According to PBE, CdSSnTe (#160) has a volume per atom of 32 Å3/atom.

According to PET-OMat-S+D3(BJ) (machine-learned potential), CdCl2-type Cl<sub>2</sub>Ni (remark: without LO-TO splitting) has a maximum zone-center phonon frequency (no LO-TO splitting) of 262 cm⁻¹.

At the PBE+D3(BJ) level, AsBiSb<sub>6</sub>Se<sub>12</sub> (#6) shows a volume per atom of 26 Å3/atom.

According to PBE+D3(BJ), gamma-GaSe ((0001) biaxial strain, ε = +3%) has a strain energy of 13.47 meV per atom and a half-trace of the in-plane stress tensor (compression negative) of 2.909 GPa.

At the LDA level, KLiTe (#129) ((001) biaxial strain, ε = -1.5%) shows a strain energy of 1.981 meV per atom and a half-trace of the in-plane stress tensor (compression negative) of -0.665 GPa.

According to SevenNet-l3i5+D3(BJ) (machine-learned potential), Bi<sub>5</sub>SbSe<sub>4</sub>Te<sub>5</sub> (#8) has a bulk modulus B of 34 GPa.

According to PBE, AgAl<sub>2</sub>Co (#123) ((001) biaxial strain, ε = -1.2%) has a magnetic moment per atom of 0.1 μB per atom.

According to PBE, Sr2MgB2O6 (C2/m) (remark: doubtful) has a hole effective mass (harmonic mean over directions) of 2.268 mₑ.

At the LAK level, Co<sub>12</sub>NbTi<sub>3</sub> (#65) shows a computed energy band gap of 0.0 eV.

At the PBE0@PBE level, AlGaSb<sub>2</sub> (#160) (uniaxially strained by -4.5% along [11-20]) shows a computed minimum direct energy gap of 1.438 eV.

When unstrained CdCl2 (R-3m) is measured, the volume is 24.94 Å³/atom (diffraction). According to PET-OMat-S+D3(BJ) (machine-learned potential), CdCl<sub>2</sub> (#166) (uniaxially strained by +0.75% along [1-100]) has a volume per atom of 25 Å3/atom.

In experiments on Ni (Fm-3m), the ordered moment is 0.6 μB (for Ni, reduced to saturation at 0 K). According to PBEsol, Ni (#229) has a N(E) within ~0.2 eV of E<sub>F</sub> of 1.682 states/eV per atom, an average band velocity magnitude at E<sub>F</sub> of 2.673 10⁵ m/s, a spin polarization around the Fermi energy of -56.25 % and a maximum local spin moment of 0.506 μB.

At the rSCAN level, Ag2AlInTe4 (I-4) (remark: doubtful: it includes the strain energy of another functional's geometry) shows an enthalpy of formation of -0.4 eV/atom.

According to PBE, AlInN<sub>2</sub> (#160) has a hole effective mass (harmonic mean over directions) of 0.299 mₑ.

At the MACE-MPA-0 (machine-learned potential) level, C14 Al<sub>2</sub>Hf (#194) ((0001) biaxial strain, ε = +1%) shows a strain energy of 3.037 meV per atom and a half-trace of the in-plane stress tensor (compression negative) of 2.751 GPa.

According to LDA, O<sub>6</sub>Pb<sub>2</sub>TiZr (#87) (+1.6% (001) biaxial strain, out-of-plane dimension fixed) has a computed energy band gap of 2.0 eV.

According to PBEsol, CdGdHgPt (#216) has a magnetic moment per atom of 1.8 μB per atom.

Experimentally, GeO4Zr (I41/a) has a highest zone-centre phonon of 802 cm⁻¹ (powder, Raman spectroscopy). According to LDA+U, GeO<sub>4</sub>Zr (#115) (remark: without LO-TO splitting) has a maximum zone-center phonon frequency (no LO-TO splitting) of 719 cm⁻¹.

In the lab, MgO3Si (enstatite, Pbca) shows a band gap of 8.8 eV (300 K, normal-incidence specular reflectance). At the r²SCAN level, low clinoenstatite MgO<sub>3</sub>Si shows a computed minimum direct energy gap of 5.551 eV.

At the PBE level, SiSn (#186) (remark: doubtful: the gap is so narrow that the bands may be crossed or inverted) shows a computed energy band gap of 0.1 eV.

At the AM05 level, HLiS (#40) shows a computed energy band gap of 3.4 eV.

According to PBEsol, HfS<sub>2</sub>Se<sub>2</sub>Sn (#8) ((001) biaxial strain, ε = +1.6%) has a volume per atom of 25 Å3/atom.

According to PBEsol, a two-dimensional structure of SSe<sub>3</sub>Zr<sub>2</sub> (in the unit cell of Pt<sub>2</sub>Se<sub>3</sub>S) has a ⟨d<sub>NN</sub>⟩ of 2.611 Å, a thickness t measured between outermost atomic centres of 3.257 Å and a ⟨d<sub>NN</sub>⟩ (Zr site, 6-fold coordination) of 2.634 Å.

At the PET-MAD-S 1.6 (machine-learned potential) level, Ti6CN5 (P-3m1) shows an enthalpy of formation of -1.9 eV/atom.

According to PBEsol, C<sub>4</sub>Hf<sub>3</sub>W (#221) (in the unit cell of Nb<sub>3</sub>WC<sub>4</sub>) has a N(E) within ~0.2 eV of E<sub>F</sub> of 0.277 states/eV per atom.

When CuTi (P4/mmm) is measured, the volume is 14.08 Å³/atom (diffraction). According to SevenNet-l3i5 (machine-learned potential), CuTi (#187) has a volume per atom of 15 Å3/atom.

According to r²SCAN, HP3-S<sub>2</sub>Si (uniaxially strained by -3% along [100]) has a strain energy of 2.280 meV per atom and a uniaxial stress (+ tensile, − compressive) of -1.080 GPa.

According to LDA, GeSiN2O (Cc) (+3% biaxial strain in the (001) plane, other dimensions held) has a m<sub>e</sub>* of 0.42 mₑ.

At the PBE level, Pd<sub>2</sub>Si<sub>2</sub>Y (#139) (in the unit cell of YNi<sub>2</sub>Si<sub>2</sub>) shows a N(E) within ~0.2 eV of E<sub>F</sub> of 0.426 states/eV per atom.

At the r²SCAN level, Rh2O3(II)-type In<sub>2</sub>O<sub>3</sub> ((001) biaxial strain, ε = +1.5%) shows a maximum distance from In to its first-shell neighbors of 2.335 Å and an out-of-plane strain normal to (001) of -1.306 %.

At the PBE+U level, HgMnTe2 (Cm) (remark: doubtful: the gap is so narrow that the bands may be inverted) shows a m<sub>e</sub>* of 0.04 mₑ.

According to PBEsol, a two-dimensional structure of S<sub>2</sub>Sn (under an in-plane biaxial strain of +1.5%) has an E<sub>vac</sub> − E<sub>VBM</sub> of 6.8 eV.